Simulation summary

GFN1-xTB (tight binding) run on WMoSSe3 in P3m1, uniaxial [11-20] strain of -1.6% finished: volume per atom = 18.6 Å^3/atom
PBE run on ZrPtSi in F-43m finished: frequency of the lowest Γ-point optical mode (negative values denote imaginary frequencies) = 204.5 1/cm, ⟨ε∞⟩ = 16.38, n∞ (orientational average) = 4.047, refractive index difference ne − no = 0.000
PBEsol run on sapphire (alumina) (remark: doubtful) finished: harmonic mean of the directional hole effective masses = 1.188 m0
MS2 run on calcite-type indium borate finished: electron effective mass = 0.42 m0
PBE run on Hf3ZrSe8, atomically thin sheet, strained +1.5% along both in-plane axes finished: avg. NN distance rNN = 2.698 Å, vertical distance between the top and bottom atoms = 3.102 Å, shortest bond length from Hf to its first coordination sphere = 2.696 Å, maximum distance from Hf to its first-shell neighbors = 2.700 Å
PBE run on CoNiGeSi in P21/m, -2% equibiaxial strain in (010) finished: DOS within ~0.2 eV of EF = 0.333 states/eV per atom
GFN1-xTB (tight binding) run on SnSi5C4Ge2 in P3m1, +1.5% equibiaxial strain in (10-10) finished: DOS within ~0.4 eV of EF = 0.109 states/eV per atom, strain energy per atom = 5.538 meV/atom, mean in-plane normal stress in the tension-positive convention = 3.683 GPa
LDA run on B2 PtAl in Pm-3m, +0.75% equibiaxial strain in (001) finished: DOS within ~0.2 eV of EF = 0.333 states/eV per atom, strain energy per atom = 0.744 meV/atom, mean in-plane normal stress in the tension-positive convention = 0.429 GPa
PBE run on Lu3Sc2N5 in R-3m finished: lattice parameter along the a axis = 3.298 Å, lattice constant c = 40.34 Å, density = 8.977 g/cm^3, avg. NN distance rNN = 2.322 Å
MACE-MPA-0+D3(BJ) (machine-learned potential) run on Pb3ZrTi2O9 in Pm, uniaxial [010] strain of -0.5% finished: strain energy per atom = 0.137 meV/atom, σ_uniaxial (tensile > 0) = -0.640 GPa
HSE06@PBE run on Ge4NH4I, atomically thin sheet finished: theoretical minimum direct band gap = 1.963 eV
PBEsol run on Ga4AlP4As in Imm2 finished: lattice parameter along the a axis = 3.882 Å, unit cell dimension b = 3.883 Å, lattice constant c = 27.41 Å, density = 4.057 g/cm^3, avg. NN distance rNN = 2.370 Å
PBEsol run on InAlO3 in R32 (remark: doubtful) finished: harmonic mean of the directional hole effective masses = 1.732 m0
LDA run on TaVN2 in P-6m2, P-6m2 chemical order, 33% hetero-pairs (remark: doubtful: it includes the strain energy of another functional's geometry) finished: total energy with respect to the P3m1-ordered phase = 14.15 meV/atom
r2SCAN run on yttrium platinum bismuthide (YPtBi) in F-43m finished: frequency of the lowest Γ-point optical mode (negative values denote imaginary frequencies) = 111.4 1/cm
r2SCAN run on Zr2HfO6 in P-3m1 finished: electron effective mass = 0.96 m0
PBEsol run on Co3Ni5B4 in Amm2, at 8 GPa finished: theoretical bandgap = 0.00 eV
PBE run on Zr2Mo2InTe8 in Imm2, +1% biaxial strain in the (001) plane finished: volume per atom = 29.4 Å^3/atom
LDA run on tungsten disulfide (WS2), atomically thin sheet finished: mean 2D Young's modulus = 152.5 N/m
AM05 run on Zn5HgS6 in P3m1 (remark: doubtful: it includes the strain energy of another functional's geometry) finished: formation enthalpy = -0.62 eV atom⁻¹
revPBE+D3(BJ) run on Sn4S3SeTe4 in P3m1, strained +5.4% in shear between [11-20] and [1-100] (remark: doubtful: the average over energy may be far from the value at the Fermi level itself, and can even change the other way) finished: DOS within ~0.4 eV of EF = 0.399 states/eV per atom
PBEsol run on TiPtSi in Pnma, +1.6% equibiaxial strain in (001) finished: volume per atom = 14.9 Å^3/atom
PET-OMAD-S (machine-learned potential) run on silver (Ag) finished: modulus of rigidity (Hill average) = 40.63 GPa, Young's modulus (Voigt–Reuss–Hill average) = 108.8 GPa, elastic modulus C11 = 148.2 GPa, elastic modulus C12 = 94.61 GPa, elastic modulus C44 = 53.71 GPa, isotropic Poisson ratio (VRH) = 0.339; vs experiment: shear modulus 28.6 GPa, Young's modulus 75.8 GPa (fcc, average), C11 124 GPa (single crystal, 300 K), C12 93.7 GPa (single crystal, 300 K, adiabatic), C44 46.1 GPa (A1, single crystal, 298 K, adiabatic), Poisson's ratio 0.37 (fcc)
PBEsol run on Ag4CuAl5 in P-6m2, at 1.5 GPa finished: lattice parameter along the a axis = 2.888 Å, lattice constant c = 21.44 Å, density = 6.755 g/cm^3, avg. NN distance rNN = 2.695 Å, shortest bond length from Cu to its first coordination sphere = 2.545 Å, maximum distance from Cu to its first-shell neighbors = 2.545 Å
SevenNet-l3i5 (machine-learned potential) run on LiLaTa2O6 in P4/mmm finished: modulus of rigidity (Hill average) = 48.02 GPa, Young's modulus (Voigt–Reuss–Hill average) = 132.8 GPa, elastic modulus C11 = 350.2 GPa, elastic modulus C12 = 100.6 GPa, elastic modulus C13 = 104.2 GPa, elastic modulus C33 = 374.9 GPa
MACE-MPA-0 (machine-learned potential) run on BaIn2HfO6 in P4/mmm finished: volume per atom = 14.2 Å^3/atom
LDA run on VPtNi in Pmmm finished: DOS within ~0.2 eV of EF = 0.808 states/eV per atom
PBEsol run on LiAuSb in P4/nmm, -2% equibiaxial strain in (100) finished: volume per atom = 21.4 Å^3/atom
GFN1-xTB (tight binding) run on SiSn in R3m, -0.5% equibiaxial strain in (0001) finished: strain energy per atom = 0.391 meV/atom, mean in-plane normal stress in the tension-positive convention = -0.461 GPa
PBE+D3(BJ) run on SiS2 in Pa-3 finished: density = 3.328 g/cm^3, avg. NN distance rNN = 2.327 Å, lattice parameter along the a axis = 5.688 Å, smallest separation between any silicon atom and another atom = 2.327 Å; vs experiment: SiS2 (orthorhombic, Ibam): density 2.02 g/cm³
PBE run on In2ScAlN4 in I-42m, on the lattice of In2GaAlN4 (remark: doubtful) finished: harmonic mean of the directional hole effective masses = 2.620 m0
PBE run on Hf3Si3N8 in P-6 finished: electron effective mass = 0.42 m0